First-principles data

Ga4Cr [No. 229] was studied in GGA-PBE, where its cell volume per atom equals 18.2 Å^3/atom.
Li2NdMn3 [P6/mmm] was studied in GGA-PBE, where its cell volume per atom equals 17.7 Å^3/atom.
Within vdW-DF-cx, Cd2MgS2Se [No. 156] is found to have a cell volume per atom of 25.9 Å^3/atom.
Within r2SCAN+D4, chalcopyrite MgSiN2 (under biaxial strain of -1.2% in the (001) plane) is found to have a cell volume per atom of 10.4 Å^3/atom.
Cd4HgSe5 [P3m1] (+1.2% biaxial strain in the (0001) plane) was studied in Stillinger-Weber (force field), where its cell volume per atom equals 28.2 Å^3/atom.
hcp Co [No. 194] was studied in MEAM (force field), where its cell volume per atom equals 11.1 Å^3/atom. In the lab, it shows a volume of 11.08 Å³/atom (diffraction).
Within GGA-PBE, TiSrO3 [No. 99] is found to have a cell volume per atom of 12.3 Å^3/atom. In the lab, TiSrO3 (Pm-3m) shows a volume of 11.91 Å³/atom (diffraction).
Within GGA-PBEsol, SnCu2Ag [No. 216] (P = 4 GPa) is found to have a cell volume per atom of 15.0 Å^3/atom.
Within r²SCAN, SrCaRu2O6 [Imm2] is found to have a cell volume per atom of 11.9 Å^3/atom.
Within PET-MAD-S 1.6 (machine-learned potential), PbGe [No. 119] is found to have a cell volume per atom of 26.0 Å^3/atom.
Within GGA-PBEsol, NaCuSe [P4/nmm] is found to have a cell volume per atom of 18.4 Å^3/atom. Experiment gives it a volume of 19.11 Å³/atom (diffraction).
Sb2O3 [No. 132] was studied in r²SCAN, where its cell volume per atom equals 14.6 Å^3/atom. Experimentally, Sb2O3 (Fd-3m) has a volume of 17.34 Å³/atom (diffraction).
Within PET-MAD-S 1.6+D3(BJ) (machine-learned potential), Ca2H2ClBr [No. 99] is found to have a cell volume per atom of 17.9 Å^3/atom.
Within r²SCAN, Bi7Sb [No. 160] (under uniaxial strain of -2% in the [0001] direction) is found to have a cell volume per atom of 35.7 Å^3/atom.
Within PBE+U, half-Heusler LuNiSb [F-43m] is found to have a cell volume per atom of 20.6 Å^3/atom. As measured, LuNiSb (F-43m) has a volume of 20.04 Å³/atom (diffraction).
Within GGA-PBEsol, W3CrO12 [P4/mmm] is found to have a cell volume per atom of 13.3 Å^3/atom.
Within SevenNet-0 (machine-learned potential), Ni3RuGe4 [No. 6] (under uniaxial strain of +2.4% in the [001] direction) (remark: doubtful: it relaxed to a cell whose proportions differ from the given one's by over 8%) is found to have a cell volume per atom of 14.1 Å^3/atom.
NiPtFeMn [No. 47] (under uniaxial strain of +0.8% in the [100] direction) was studied in GGA-PBE, where its cell volume per atom equals 13.1 Å^3/atom.
Within GGA-PBEsol, MoHfO4 [No. 65] is found to have a cell volume per atom of 11.8 Å^3/atom.
Within MACE-MPA-0 (machine-learned potential), SnSi11 [Cm] (at 6 GPa) is found to have a cell volume per atom of 21.4 Å^3/atom.
CSiO4 [No. 166] (P = 8 GPa) was studied in LDA, where its cell volume per atom equals 12.9 Å^3/atom.
InAlPAs [P3m1] was studied in TPSS, where its cell volume per atom equals 24.6 Å^3/atom.
Zr2VRu3Si3 [Amm2] (-4.5% uniaxial strain along [100]) was studied in GGA-PBEsol, where its cell volume per atom equals 14.6 Å^3/atom.
Within PET-OMat-S+D3(BJ) (machine-learned potential), InSc3YN5 [No. 8] (under uniaxial strain of +1.2% in the [010] direction) is found to have a cell volume per atom of 12.2 Å^3/atom.
Within MACE-MPA-0 (machine-learned potential), In3Ga2P5 [No. 44] is found to have a cell volume per atom of 24.3 Å^3/atom.
Within GGA-PBEsol, B20 RuGe [P213] (-2% biaxial strain in the (111) plane) is found to have a cell volume per atom of 13.8 Å^3/atom.
Within GGA-PBE, Mg2Sn2As3 [R3m] (-1% biaxial strain in the (10-10) plane) is found to have a cell volume per atom of 23.7 Å^3/atom.
Within r²SCAN, Nb3TaSe8 [No. 10] (under biaxial strain of +1.5% in the (100) plane) is found to have a cell volume per atom of 22.8 Å^3/atom.
Ge3SiO8 [C2/m] (-1.6% uniaxial strain along [001]) was studied in rigid-ion Morse (force field), where its cell volume per atom equals 9.1 Å^3/atom.
FeRuSc2O6 [No. 25] was studied in GGA-PBE (remark: doubtful), where its cell volume per atom equals 12.9 Å^3/atom.
HfW2TiSi4 [No. 25] was studied in LDA, where its cell volume per atom equals 15.0 Å^3/atom.
Within PBE+D3(BJ), ScB7N8 [No. 187] is found to have a cell volume per atom of 9.9 Å^3/atom.